| formula | space group | system | functional | remark | result | lab value |
|---|---|---|---|---|---|---|
| PtGe2 | Fm-3m | - | r2SCAN+SOC | - | E_form -0.3 eV/atom | - |
| Ag3Pd | Pmmn, #59 | (100) facet, 11.6 Å thick film | TASK | - | DOS within ~0.2 eV of EF 0.237 states/eV per atom | - |
| VMoS4 | - | As_S center (next to 2 Mo and 1 V) in a sheet, substituted fraction x = 1/24 | HSE | doubtful | work function 6.0 eV | - |
| Pt3Ba | C2/m, #12 | Ca_Ba center (20-fold site), substituted fraction x = 1/9 | HSE | doubtful: it includes the strain energy of another functional's geometry | substitution energy E_sub 0.1 eV | - |
| ZnTe (zinc telluride) | F-43m, #216 | Re_Zn center, substituted fraction x = 1/16 | WC | - | theoretical maximum gap around the Fermi energy 0.831 eV; theoretical HOMO-LUMO gap 0.000 eV | undoped ZnTe (F-43m): band gap 2.2 eV (approximate) |
| Ga2Al2InAu3Ca2 | I212121, #24 | - | GGA-PBEsol | - | cell volume per atom 20 A^3/atom | - |
| PtCo2Si2 | P4/mbm, #127 | (100) facet, 9.9 Å thick film | MACE-MPA-0 (machine-learned potential) | - | surface energy 1.7 J/m² | - |
| GaPd4Y5 | P4/mmm, #123 | neutral V_Y center (site 1 of 3), 40-atom cell, μi = μi(pure element) | GGA-PBEsol | - | energy of formation 2.5 eV | - |
| CsICl6 | R-3m | (11-20) surface, 10.0 Å film | r²SCAN | - | theoretical minimum direct band gap 2.470 eV | - |
| Pt2Fe3 | I4/mmm, #139 | - | WC | - | net spin moment 1.9 μ_B/atom | - |
| Sn3Ti5 | P63/mcm, #193 | Lu_Ti center (8-fold site), substituted fraction x = 1/20 | HSEsol | - | DOS within ~0.4 eV of EF 0.507 states/eV per atom | - |
| Ti3Pt | Pm-3n | Ni substituting for Pt, 1 in 8 | GGA-PBEsol | - | substitution energy E_sub 1.9 eV | - |
| Bi2Se2Te | R3m | sheet, 2 layers | LDA | doubtful | VBM depth below vacuum 5.2 eV | - |
| Sb2OS2 (antimony oxysulfide) | P4/nmm, #129 | - | r2SCAN+D3(BJ) | - | median energy of optical transitions 1.722 eV | - |
| CsCdZn3As3 | Pmm2 | neutral As vacancy (next to 2 Cd and 2 Zn), 32-atom cell, from the pure elements | r2SCAN+rVV10 | - | energy of formation 1.7 eV | - |
| AlTiZrSc | P4/nmm, #129 | - | MACE-MPA-0 (machine-learned potential) | - | Hill shear modulus 48.07 GPa; Young's modulus (Voigt–Reuss–Hill average) 123.6 GPa; C11 139.3 GPa; C12 97.85 GPa; C13 70.53 GPa; C33 119.9 GPa | - |
| HgMgO2 | R-3m, #166 | Ag_Hg center, substituted fraction x = 1/13 | r2SCAN+rVV10 | - | theoretical maximum gap around the Fermi energy 2.362 eV; theoretical HOMO-LUMO gap 0.000 eV | - |
| BaIrRh2In4 | R-3m | (10-10) surface, 3.9 Å film | GGA-PBEsol | doubtful | DOS within ~0.2 eV of EF 0.597 states/eV per atom | - |
| Ti5CN4 | I4/mmm | neutral N vacancy (site 2 of 2), 50-atom cell | r2SCAN+rVV10 | - | DOS within ~0.4 eV of EF 0.377 states/eV per atom | - |
| CdReMn2Ge2 | Cccm, #66 | - | r²SCAN | - | average distance d_avg from Re to the 10 nearest atoms 2.691 Å | - |
| AlInS2 | I4/mcm, #140 | neutral Al_i center, 32-atom cell, μi = μi(pure element) | MACE-MPA-0 (machine-learned potential) | - | energy of formation 1.2 eV | - |
| NaCl-type thulium monosulfide | - | (001) facet, 5.5 Å thick film | r²SCAN | - | net spin moment 0.7 μ_B/atom | - |
| rock-salt calcium oxide | Fm-3m, #225 | Ge_O center, substituted fraction x = 1/27 | rev-vdW-DF2 | - | theoretical maximum gap around the Fermi energy 1.470 eV; theoretical HOMO-LUMO gap 0.000 eV | undoped CaO (Fm-3m): band gap 7.0 eV |
| Sn2AgPdLa | P4/nmm, #129 | (100) facet, 9.1 Å thick film | MACE-MPA-0 (machine-learned potential) | - | surface energy 0.8 J/m² | - |
| Pt3SSe3Te2 | Cm | - | r2SCAN+D3(BJ) | - | unit cell dimension a 12.20 Å; unit cell dimension b 3.813 Å; unit cell dimension c 8.479 Å | - |
| W2NiCoP4 | P-3m1, #164 | (10-10) facet, 8.6 Å thick film | GGA-PBEsol | - | DOS within ~0.2 eV of EF 0.530 states/eV per atom | - |
| GaIn2As2Sb | I-4m2, #119 | (100) facet, 8.6 Å thick film | MACE-MPA-0 (machine-learned potential) | - | surface energy 0.4 J/m² | - |
| NiCoGe | Pmc21, #26 | (110) facet, 10.0 Å thick film | HISS | doubtful | work function 4.8 eV | - |
| WSi4C5 | R3m, #160 | Ga_Si center (site 4 of 4), substituted fraction x = 1/16 | optPBE-vdW | doubtful: it includes the strain energy of another functional's geometry | substitution energy E_sub 1.7 eV | - |
| Mo3NbS7Se | Pm, #6 | neutral Mo_i center, supercell size: 24 atoms | HSE06+D3(BJ) | doubtful: the cells may differ in a second way, such as a distortion that only some of them made, so their differences needn't come from the stated change | DOS within ~0.4 eV of EF 0.080 states/eV per atom | - |
| NaCoF3 | Pnma | (001) surface, 10.7 Å film | r²SCAN | not the ground state | VBM depth below vacuum 5.0 eV | - |
| Cd2SSe | Pmmn | neutral Se-on-S antisite, 32-atom cell | r²SCAN | - | theoretical maximum gap around the Fermi energy 0.204 eV; theoretical HOMO-LUMO gap 0.204 eV | - |